At the DFT-PBE level, C5Mo6 (No. 12) (-0.8% (001) biaxial strain) shows a volume of 11.3 Å³ per atom.
According to DFT-PBEsol, F6KNa2Tl (No. 225) has a volume of 19.3 Å³ per atom.
At the MACE-MPA-0 (machine-learned potential) level, Ni5Au2 (C2/m) shows a volume of 12.9 Å³ per atom.
According to MACE-MPA-0 (machine-learned potential), ordered Ge0.5Si0.5O2 (No. 4) (at 6 GPa) has a volume of 12.7 Å³ per atom.
According to DFT-PBEsol, NiO3Sc (No. 99) (at 3 GPa) has a volume of 10.2 Å³ per atom.
At the r²SCAN+rVV10 level, Li7Sn2 (Cmmm) (+1.5% uniaxial strain along [010]) shows a volume of 17.9 Å³ per atom. Experimentally, unstrained Li7Sn2 (Cmmm) has a volume of 17.84 Å³/atom (diffraction).
According to PET-OMat-S (machine-learned potential), bixbyite Al2O3 (Ia-3) has a volume of 9.0 Å³ per atom. When Al2O3 (R-3c) is measured, the volume is 8.47 Å³/atom (diffraction).
According to WC, NaORb (No. 129) (at 1.5 GPa) has a volume of 20.8 Å³ per atom.
At the PET-OMat-S (machine-learned potential) level, NbO5Ta (No. 6) (+3% (001) biaxial strain) shows a volume of 14.9 Å³ per atom.
According to DFT-PBE, SrFCl (F-43m) has a volume of 23.6 Å³ per atom. When SrFCl (P4/nmm) is measured, the volume is 19.74 Å³/atom (diffraction).
At the PET-OMat-S (machine-learned potential) level, tetragonal F6KSb (No. 132) (at 2.5 GPa) shows a volume of 16.1 Å³ per atom.
At the PET-MAD-S 1.6 (machine-learned potential) level, ordered Ba0.5Sr0.5TiO3 (No. 123) (at 12 GPa) shows a volume of 11.6 Å³ per atom.